DFT results

HSE06 hybrid DFT gives CuAlTe2 (Pmn21) a calculated band gap of 0.95 eV. In experiments on CuAlTe2 (I-42d), the band gap is 2.06 eV (approximate).

DFT (PBEsol) gives In2GaN3 (Immm) a hole effective mass (harmonic mean over directions) of 0.642 mₑ.

MACE-MPA-0 (machine-learned potential) predicts that InAl3Sb2As2 (R3m) (remark: without LO-TO splitting) has a highest Γ-point phonon frequency of 323 cm-1.

PBEsol+DMFT gives V3FeCo4 (I4/mmm) (at 5 GPa) a largest persistent d-electron local moment in the paramagnet of 0.684 μB, a largest instantaneous d-shell moment m_inst of 1.896 μB and a m*/m_band of 1.555.

DFT-LDA predicts that cubic BaTiO3 (Pm-3m) has an atomic volume of 12.3 A^3/atom. Measurements on it find a volume of 12.87 Å³/atom (diffraction).

r2SCAN meta-GGA gives Sr3Sc2HfO9 (P-3m1) a D_calc of 5.370 g/cc, a mean nearest-neighbor separation of 2.214 Å, a unit-cell parameter a of 5.813 Å, a length of lattice vector c of 7.134 Å and a ⟨d⟩ from the Sr site to its 12 NNs of 2.909 Å.

MACE-MPA-0 (machine-learned potential) gives HfTiAl (P63/mmc) an elastic stiffness constant C44 of 63.90 GPa, a Poisson's ratio (Hill) of 0.293, a polycrystalline longitudinal elastic wave velocity v_l of 5.324 km s⁻¹, a speed of sound (shear waves, polycrystal) of 2.882 km s⁻¹ and an elastic Debye temperature θ_D of 364.4 K.

v2-sregTM gives VMo2O8 (P-3m1) a D(E) averaged from about 0.4 eV below to about 0.4 eV above E_F of 0.212 states/eV per atom, a spin polarisation near the Fermi level of 94.29 % and a largest atomic spin magnetic moment of 0.845 μB.

MS-PBEl predicts that TiPt2S2Se4 (P3m1) (at 0.5 GPa) has a D(E) averaged from about 0.2 eV below to about 0.2 eV above E_F of 0.213 states/eV per atom.

OFR2 gives AgAl3 (P63/mmc) (using the RuAl3 cell parameters) a calculated band gap of 0.00 eV.

r2SCAN meta-GGA predicts that Ag2SbGaSe4 (Aem2) has a ΔE_f of -0.26 eV per atom.

rVV10 gives C5FeO5 (C2/c) (+2% isotropic strain within the (001) plane) a calculated minimum direct band gap of 3.411 eV.

r2SCAN meta-GGA predicts that calcium hexafluorotitanate (Fm-3m) has a ΔE_f of -3.92 eV per atom.

DFT (PBEsol) gives rhombohedral BFO (+1% isotropic strain within the (11-20) plane) (remark: doubtful) an effective mass of electrons of 4.81 mₑ.

HSE06 hybrid DFT predicts that calcium bromide (Pnma) has a calculated band gap of 5.96 eV.

PBEsol+DMFT gives Ti3Pt3Si2Ge (P-6) a largest persistent d-electron local moment in the paramagnet of 0.178 μB, a largest instantaneous d-shell moment m_inst of 1.639 μB and a m*/m_band of 1.172.

HSE06 hybrid DFT predicts that V7Fe (I4/mmm) has a calculated band gap of 0.00 eV.

rVV10 gives zinc molybdate (C2/c) a lowest optical-branch frequency at the BZ center (negative for an imaginary mode) of 63.81 cm-1.

DFT (PBEsol) predicts that Sr2CoPO6 (Fm-3m) has an atomic volume of 10.5 A^3/atom.

SCAN gives Sc2Zr6SO (Fm-3m) a D(E) averaged from about 0.2 eV below to about 0.2 eV above E_F of 0.539 states/eV per atom.

HSE06 hybrid DFT predicts that manganese(II) selenide (Cmcm) (remark: not the ground state) has a calculated band gap of 1.12 eV. In experiments on MnSe (NaCl type, Fm-3m), the band gap is 2.5 eV.

r2SCAN meta-GGA predicts that Ni2CuSn (Pmmn) has a ΔE_f of -0.12 eV per atom.

r2SCAN meta-GGA gives Ti6W5Al (Immm) (uniaxially strained by +1.5% along [100]) a D(E) averaged from about 0.4 eV below to about 0.4 eV above E_F of 1.063 states/eV per atom, a strain energy per atom of 1.842 meV per atom and a uniaxial tensile stress (negative in compression) of 2.701 GPa.

MACE-MPA-0 (machine-learned potential) predicts that copper antimony disulfide (R3m) has an atomic volume of 24.2 A^3/atom. In experiments on CuSbS2 (Pnma), the volume is 20.69 Å³/atom (diffraction).

r2SCAN meta-GGA gives Ga3Al2N2As3 (Cm) a unit-cell parameter a of 19.07 Å, a b of 3.652 Å, a length of lattice vector c of 5.134 Å, a D_calc of 4.971 g/cc, a mean nearest-neighbor separation of 2.106 Å and a conventional unit cell angle β of 105.4 degrees.

GAM gives Pb3S2Se (C2/c) a lowest optical-branch frequency at the BZ center (negative for an imaginary mode) of -51.96 cm-1.

HLE16 gives Ba2UP2O10 (C2/m) (remark: doubtful) a hole effective mass (harmonic mean over directions) of 4.496 mₑ.

r2SCAN meta-GGA gives ZnHgSSe (P3m1) (-4.5% isotropic strain within the (10-10) plane) (remark: without LO-TO splitting) a highest Γ-point phonon frequency of 321 cm-1.

PBEsol+D3 gives wurtzite copper(I) hydride (+2.4% biaxial strain in (0001), no Poisson relaxation) a hole effective mass (harmonic mean over directions) of 0.453 mₑ.

r²SCAN+D3(BJ) gives C7H10O5 (P1) (at 3 GPa) a distance from carbon to the furthest atom in its first coordination sphere of 1.493 Å and a volume strain ε_V of -14.06 %.

r2SCAN meta-GGA predicts that NpCuPO (P4/nmm) (uniaxially strained by +0.8% along [001]) has a net magnetic moment μ of 0.78 μB per atom.

TPSSh predicts that beta-Li3PO4 (Pmn21) has a calculated band gap of 7.32 eV. Experiment gives Li3PO4 (γ, Pnma) a band gap of 8.0 eV (single crystal).